Computed values

## tetragonal ZrCuSi2 (P4/nmm), -3% (001) biaxial strain
r2SCAN meta-GGA results
D(E) averaged from about 0.2 eV below to about 0.2 eV above EF: 0.329 states/eV per atom
strain energy: 21.30 meV per atom
direction-averaged in-plane stress σip (positive for tension): -7.639 GPa

## tetragonal CoNiAl2 (P4/mmm)
DFT (PBEsol) results
D(E) averaged from about 0.2 eV below to about 0.2 eV above EF: 0.573 states/eV per atom
average Fermi velocity: 3.817 10⁵ m/s

## tetragonal Ti2Ag (I4/mmm), lattice fixed to that of Zr2Ag
DFT (PBE) results
remark: doubtful: the average over energy may be far from the value at the Fermi level itself, and can even change the other way
D(E) averaged from about 0.2 eV below to about 0.2 eV above EF: 0.699 states/eV per atom

## hexagonal MoVS2Se2 (P-6m2)
r2SCAN meta-GGA results
D(E) averaged from about 0.2 eV below to about 0.2 eV above EF: 0.274 states/eV per atom
spin polarization near the Fermi level: -45.36 %
largest local magnetic moment (spin contribution): 0.972 μ_B

## tetragonal CrFeAl2Ge2 (P-4m2), +1% (100) biaxial strain
DFT (PBEsol) results
D(E) averaged from about 0.2 eV below to about 0.2 eV above EF: 0.453 states/eV per atom
spin polarization near the Fermi level: -29.75 %
largest local magnetic moment (spin contribution): 1.830 μ_B
strain energy: 2.247 meV per atom
direction-averaged in-plane stress σip (positive for tension): 2.515 GPa

## α-cobalt (P63/mmc)
DFT (PBEsol) results
D(E) averaged from about 0.2 eV below to about 0.2 eV above EF: 0.849 states/eV per atom
average Fermi velocity: 3.723 10⁵ m/s
spin polarization near the Fermi level: -61.12 %
largest local magnetic moment (spin contribution): 1.587 μ_B
expt.: ordered moment 1.71 μB (powder, for Co)

## TiVSe2Te2, 2D form, +2% in-plane biaxial strain
DFT (PBE) results
D(E) averaged from about 0.2 eV below to about 0.2 eV above EF: 0.512 states/eV per atom
spin polarization near the Fermi level: 58.68 %
largest local magnetic moment (spin contribution): 1.235 μ_B

## rock-salt tin monophosphide (Fm-3m)
DFT (PBE) results
D(E) averaged from about 0.2 eV below to about 0.2 eV above EF: 0.325 states/eV per atom

## hexagonal Zn2Bi (P6/mmm)
RPBE+SOC results
remark: doubtful
D(E) averaged from about 0.2 eV below to about 0.2 eV above EF: 0.474 states/eV per atom

## NaAuCl2 (P4/mmm)
WC results
remark: doubtful
D(E) averaged from about 0.2 eV below to about 0.2 eV above EF: 0.132 states/eV per atom

## tetragonal copper gallium telluride (I41/amd)
DFT (PBE) results
D(E) averaged from about 0.2 eV below to about 0.2 eV above EF: 0.574 states/eV per atom
E − E(I-42d): 171.8 meV per atom

## hexagonal WReS4 (P-6m2)
PBE+rVV10L results
D(E) averaged from about 0.2 eV below to about 0.2 eV above EF: 0.634 states/eV per atom

## ε-tantalum nitride (P-62m)
DFT (PBE) results
D(E) averaged from about 0.2 eV below to about 0.2 eV above EF: 0.099 states/eV per atom

## hexagonal WMoN2I2 (P-6m2)
r2SCAN+rVV10 results
D(E) averaged from about 0.2 eV below to about 0.2 eV above EF: 0.428 states/eV per atom

## SnWS2Se2 (P2/m)
r2SCAN+rVV10 results
D(E) averaged from about 0.2 eV below to about 0.2 eV above EF: 0.353 states/eV per atom

## rhombohedral PbSiPAs (R3m), P = 2 GPa
rev-vdW-DF2 results
remark: doubtful
D(E) averaged from about 0.2 eV below to about 0.2 eV above EF: 0.289 states/eV per atom